Calculated properties

BaCu2O2 (I41/amd, tetragonal)
functional: rigid-ion Morse (force field)
remark: doubtful: it relaxed to a cell whose proportions differ from the given one's by over 8%
volume: 16.0 Å³/atom
lab value: volume = 16.48 Å³/atom (diffraction)

ordered Sn0.5Ge0.5Se2 (P2/m, monoclinic)
functional: PBE+D3(BJ)
volume: 23.8 Å³/atom